Calculated properties

At the DFT (r2SCAN) level, CaGaP (space group Pnma) shows a volume of 21.7 Å³ per atom.

At the DFT (r2SCAN) level, SrAg2S2 (space group P-3m1) shows a volume of 22.3 Å³ per atom.

At the DFT (r2SCAN) level, NaVSe2 (space group R-3m) shows a volume of 20.9 Å³ per atom.

According to DFT (r2SCAN), strontium zinc niobate (Sr3ZnNb2O9) (space group P-3m1) has a volume of 12.9 Å³ per atom.

At the DFT (r2SCAN) level, Sr2ScAlO5 (space group Ima2) shows a volume of 13.7 Å³ per atom.

At the DFT (r2SCAN) level, Rh2O2F3 (space group C2/c) shows a volume of 11.0 Å³ per atom.

According to r2SCAN+rVV10, PbSb2Te4 (space group R-3m) has a volume of 33.2 Å³ per atom.

At the DFT (r2SCAN) level, Ti3AlC (space group Pm-3m) shows a volume of 14.5 Å³ per atom.

In the lab, BiB3O6 (C2) shows a volume of 11.13 Å³/atom (diffraction). At the DFT (r2SCAN) level, α-BiB3O6 (space group C2) shows a volume of 11.4 Å³ per atom.

According to r2SCAN+rVV10, K2PtI4Cl2 (space group C2/m) has a volume of 33.3 Å³ per atom.

At the DFT (r2SCAN) level, Li6AsS5I (space group Cc) shows a volume of 20.6 Å³ per atom.

In the lab, Li2S (Fm-3m) shows a volume of 15.62 Å³/atom (diffraction). At the DFT (r2SCAN) level, cubic lithium sulfide shows a volume of 15.3 Å³ per atom.

At the DFT (r2SCAN) level, BaZnB2O5 (space group C2) shows a volume of 13.2 Å³ per atom.

At the DFT (r2SCAN) level, Ba2MnZn2As2O2 (space group I4/mmm) shows a volume of 19.3 Å³ per atom.

According to DFT (r2SCAN), La6Cu6O17 (space group C2/m) has a volume of 14.1 Å³ per atom.

Measurements on CaTiO3 (I4/mcm) find a volume of 11.76 Å³/atom (298 K, diffraction). At the DFT (r2SCAN) level, tetragonal calcium titanate (space group I4/mcm) shows a volume of 11.2 Å³ per atom.

According to DFT (r2SCAN), BaGeB2Se6 (space group P1) has a volume of 23.4 Å³ per atom.

At the DFT (r2SCAN) level, BiCuS (space group P1) shows a volume of 23.9 Å³ per atom.

According to r2SCAN+rVV10, Ba2LaInS5 (space group Cmc21) has a volume of 27.6 Å³ per atom.

In experiments on CaCO3 (R-3c), the volume is 12.26 Å³/atom (diffraction). At the DFT (r2SCAN) level, calcite calcium carbonate (space group R-3c) shows a volume of 12.3 Å³ per atom.

At the DFT (r2SCAN) level, Ge5Se6 (space group C2/m) shows a volume of 22.8 Å³ per atom.

At the DFT (r2SCAN) level, double perovskite Sr2SmSbO6 shows a volume of 14.5 Å³ per atom.

According to DFT (r2SCAN), Ba2NbO(PO4)2F (space group P21) has a volume of 15.4 Å³ per atom.

According to DFT (r2SCAN), CsZn4As2P (space group P4/mmm) has a volume of 22.6 Å³ per atom.